DFT results

| compound | symmetry | case | method | remark | result | expt. |
|---|---|---|---|---|---|---|
| NaCuSe | #129 | - | HSE06 hybrid DFT | - | theoretical least direct gap 1.22 eV | - |
| GdPd₃P | #129 | - | r2SCAN meta-GGA | the magnetic order is undecided | largest atomic moment 7.04 μB; magnetisation 0.95 T; size of the spin polarisation at Fermi level 14 %; lead of parallel spins over the best other order 3 meV per magnetic atom | - |
| C in Al14Ga32In2N48 at −2% strain | - | - | HSE (32% exact exchange) | - | energy over the unstrained binaries 72 meV per cation | - |
| 1T-IrTe₂ | - | - | r2SCAN meta-GGA | - | density 9.88 g/cm³; energy above competing phases 37 meV/atom; cohesive energy 4.20 eV/atom; states at Fermi level 0.60 per eV per atom | density = 10.3 g/cm³ (X-ray density) |
| MgAuAs | #216 | (110) slab | r2SCAN meta-GGA | - | work function 4.2 eV | - |
| Ca2H2S3 | P-3m1 | - | GGA-PBEsol | - | net magnetic moment 0.0 μB per atom | - |
| KNaCd₂F₆ | #26 | - | r2SCAN meta-GGA | - | theoretical band gap 4.0 eV | - |
| BaLu3Ir4 | P4/mmm | (001) surface, another cut | r2SCAN meta-GGA | - | surface energy 1.5 J/m² | - |
| HfO2: polar orthorhombic HfO2 with 1 La, 1 O and 1 Ta added, and 2 Hf removed, in charge state −2, structure d9c811 | - | - | Our DFT code (PBEsol) | - | energy from the start 0.01 eV | - |
| Si, doped with 10^20.4 cm⁻³ B, grown at 1200 °C | - | - | VASP (PBEsol with hybrid band edges) | in holes, at the solubility limit | log10 of the doping limit per cm³ 19.95 | - |
| CsBa2Br5 | P21/c | - | r²SCAN+rVV10 | - | net magnetic moment 0.0 μB per atom | - |
| MgAu8 | C2/m | (13-3) surface | r2SCAN meta-GGA | - | work function 4.8 eV | - |
| CeN | Fm-3m | - | r2SCAN meta-GGA | - | density 7.81 g/cm³; energy above competing phases -167 meV/atom; cohesive energy 6.08 eV/atom; states at Fermi level 0.88 per eV per atom | density = 8.09 g/cm³ (cubic, theoretical), cohesive energy = 293 kcal/mol (six-coordinate structure) |
| BaLa₂ZnO₅ | #140 | - | r2SCAN meta-GGA | - | electronic permittivity 4.46; lowest optical vibration at Γ 66 cm⁻¹; highest vibration at Γ, with the longitudinal shift 626 cm⁻¹ | - |
| Ga-doped Si (8×10¹⁵ cm⁻³) at +0.35% strain | - | - | effective-mass theory with HSE06 parameters and dopant level | the next with an even envelope | splitting to the next level 25.5 meV | - |
| inverse perovskite LiBaF₃ | - | - | r²SCAN+rVV10 | - | formation energy -3.9 eV per atom | - |
| MgI₂ | #137 | - | r²SCAN+rVV10 | - | formation energy -1.2 eV per atom | MgI2 (P-3m1): formation enthalpy = -364.1 kJ/mol (quoted from a thermochemical compilation) |
| AcAlN2 | P21/c | - | r2SCAN meta-GGA | - | formation energy -1.5 eV per atom | - |
| KLa₃Sb₂ | #129 | - | GGA-PBE | - | net magnetic moment 0.0 μB per atom | - |
| RbNaZnO₂ | #15 | point defect Hᵢ | the study of a defect (r²SCAN, against HSE06's band edges) | - | defect's formation energy in mid-gap, under the growth that favours it 0.62 eV; formation energy of interstitial H⁺ at the valence-band top, from H2 gas -1.09 eV | - |
| BAs:Be ([Be] = 10^19.7 cm⁻³, growth temperature 850 °C, anion share 0.6) | - | - | HSE (25% exact exchange, 33% in cubic BN) defect energies in mass action | - | log10 of the holes per cm³ 19.70; log10 of the compensating charge per cm³ 12.59; supersaturation 0.379 eV | - |
| Li₂TeO₄ | #15 | - | r2SCAN meta-GGA | - | formation energy -1.7 eV per atom | - |
| Al₂CO | #122 | - | HSE06+D3 | - | net magnetic moment 0.0 μB per atom | - |
| Ca(OH)₂ | #62 | - | HSE06 hybrid DFT | - | theoretical least direct gap 6.41 eV | - |